HSE06 run on zircon-type LuO4V, (001) biaxial strain, ε = +3% finished: calculated smallest direct gap = 4.622 eV, hole mass (harmonic mean over directions) = 3.937 m_e, energy relative to the unstrained cell = 16.47 meV/atom, mean in-plane stress, positive in tension = 6.455 GPa; vs measured: unstrained LuO4V (I41/amd): band gap 3.87 eV (luminescence excitation spectra)
HSE06 run on HfSSe7Sn3 (Cm, no. 8) finished: calculated smallest direct gap = 1.000 eV
MN12-SX run on BiO4Sc (Cmmm, no. 65), (010) biaxial strain, ε = +1% finished: calculated smallest direct gap = 1.972 eV, median energy of the optical transitions = 8.221 eV
r2SCAN+rVV10 run on Ga2O6Sr3 (R-3c, no. 167) finished: calculated smallest direct gap = 2.970 eV